DFT results

| formula | symmetry | system | expt. | theory | remark | result |
|---|---|---|---|---|---|---|
| FePdB2 | Amm2 | - | - | r2SCAN | - | density of states within about 0.2 eV of the Fermi level 0.380 states/eV per atom; mean Fermi velocity 3.603 10⁵ m/s; spin polarisation near the Fermi level -37.32 %; largest spin moment on one atom 2.006 μB |
| Mg2SbI | No. 160 | - | - | SevenNet-l3i5+D3(BJ) (machine-learned potential) | - | shear modulus (Hill average) 8.41 GPa; Young's modulus (Hill average) 23.01 GPa; elastic constant C11 45.59 GPa; elastic constant C12 30.71 GPa; elastic constant C13 16.45 GPa; elastic constant C33 46.67 GPa |
| HfO2 | P42/nmc | - | HfO2 (P21/c): highest zone-centre phonon 773 cm⁻¹ (Raman scattering) | r2SCAN | without LO-TO splitting | top optical phonon 687 cm-1 |
| B2 ScAl | No. 221 | (001)-plane biaxial strain: -2.4% | - | LDA | doubtful: differences from other cells or methods may come from unequal k-meshes, smearings or other settings; without LO-TO splitting | top optical phonon 300 cm-1 |
| WC-type vanadium(III) nitride | - | - | - | r2SCAN | - | density of states at the Fermi level 0.103 states/eV per atom |
| thorium monosilicide (ThSi) | No. 221 | - | - | WC | - | density of states within about 0.2 eV of the Fermi level 1.494 states/eV per atom; mean Fermi velocity 3.626 10⁵ m/s |
| ordered ZnSe0.5Te0.5 | No. 160 | (0001)-plane biaxial strain: -1% | unstrained ZnSe0.5Te0.5 (alloy, F-43m): band gap 2.12 eV | PBE | - | calculated smallest direct gap 0.465 eV |
| YInAlGaO6 | No. 146 | (0001)-plane biaxial strain: -0.5% | - | r2SCAN+D3(BJ)-ATM | - | mean electron mass 0.36 m_e |
| Sc4GeAlC2 | P-6m2 | +1.5% uniaxial strain along [0001] | - | r2SCAN | - | density of states within about 0.2 eV of the Fermi level 0.314 states/eV per atom |
| RhCo3 | No. 166 | - | - | r2SCAN | - | density of states within about 0.2 eV of the Fermi level 0.945 states/eV per atom; mean Fermi velocity 3.668 10⁵ m/s; spin polarisation near the Fermi level -67.57 %; largest spin moment on one atom 2.013 μB |
| Li2VFeGa | No. 64 | - | - | PBE | - | lattice constant a 5.323 Å; lattice constant b 18.05 Å; lattice constant c 6.712 Å |
| kesterite Cu2ZnSnO4 | - | - | - | PBE | without LO-TO splitting | top optical phonon 493 cm-1 |